[GGA-PBE] PbNdZnTaO6 [F-43m], under an applied pressure of 10 GPa: net spin moment = 0.30 Bohr magnetons per atom
[GGA-PBE] CaHgPbSe3 [P-6]: calculated E_gap = 0.28 eV
[EAM (force field)] Au [Im-3m]: Voigt–Reuss–Hill shear modulus = 16.31 GPa, isotropic Young's modulus in the Voigt–Reuss–Hill (VRH) scheme = 47.39 GPa, total energy with respect to the face-centered cubic phase = 20.55 meV per atom, Hill-averaged Poisson ratio = 0.453 [experimental value: Au (Fm-3m): shear modulus 28.5 GPa (polycrystal, hard-drawn), Young's modulus 77 GPa (298 K, commercially pure), Poisson's ratio 0.44 (polycrystal, 295 K)]
[GFN1-xTB (tight binding)] Ge3Si2C7 [Cm], -1.2% isotropic strain within the (100) plane: mean density of states in a window of roughly ±0.4 eV centred on EF = 0.183 states/eV per atom
[r²SCAN+rVV10] Bi5SbSe3Te3 [P3m1]: c44 = 23.68 GPa, Hill-averaged Poisson ratio = 0.250
[mBJ] BiFe2AlO6 [R3], strained +3.6% in shear between [1-100] and [0001]: net spin moment = 0.00 Bohr magnetons per atom
[PET-MAD-S 1.6 (machine-learned potential)] ZnGeHf2P4 [I-4]: volume per atom = 22.8 A^3/atom
[GGA-PBEsol] Co3Au3Sn2 [Amm2], -2% [100] uniaxial strain: distance from Sn to its farthest first-shell neighbor = 2.913 angstrom
[rev-vdW-DF2] SnCdSSe [Pm], -3% biaxial strain in the (001) plane: calculated E_gap = 0.00 eV
[GGA-PBE] LaGeAlTiO6 [F-43m]: lowest zone-centre optic mode frequency (negative when imaginary) = -198.7 cm^-1
[r²SCAN] Ca2NiAlO5 [Ima2]: net spin moment = 0.11 Bohr magnetons per atom
[PW91] BiPO4 [Cmcm]: calculated E_gap = 3.87 eV [experimental value: BiPO4 (phase not stated): band gap 4.2 eV (approximate value)]